BiIn2Sb [I-42d]
functional: r2SCAN+rVV10
G-modulus: 19 GPa
elastic modulus: 51 GPa

α-Li3BN2
functional: diffusion Monte Carlo on cohesion (with LDA's fixed nodes)
cohesive energy E_coh from diffusion quantum Monte Carlo: 4.39 eV per atom

In4NiLa [Cmcm]
functional: r2SCAN
atomic volume: 23 Å³/atom
measured: volume 22.78 Å³/atom (diffraction)

Ba3InB3O9 [R-3]
functional: HSE06
calculated VBM–CBM gap: 5.5 eV

NbRuO4 [C2/m]
functional: r2SCAN
G-modulus: 78 GPa
elastic modulus: 210 GPa

Ti4SiC2 [Cmcm], (001) surface
functional: r2SCAN
surface energy γ: 2.3 J m⁻²

ZnNi3Ti2 [P-3m1]
functional: r2SCAN
bulk elastic modulus: 172 GPa

(100)-oriented ordered Mg0.5Hg0.5Te surface [I-42d]
functional: r2SCAN
surface energy γ: 0.3 J m⁻²

InLiS2 [Pna21]
functional: r2SCAN
bulk elastic modulus: 40 GPa

MgO2 [Pa-3]
functional: HSE06
calculated VBM–CBM gap: 6.3 eV
measured: MgO2 (Pa-3): optical gap 4.41 eV (nanostructure, UV-Vis absorption)

(101)-oriented Bi2Ag4O5 surface [Pnna]
functional: r2SCAN
valence band maximum below the vacuum level: 4.8 eV

(010)-oriented RuLa2C4 surface [Ibam]
functional: r2SCAN
work function: 1.7 eV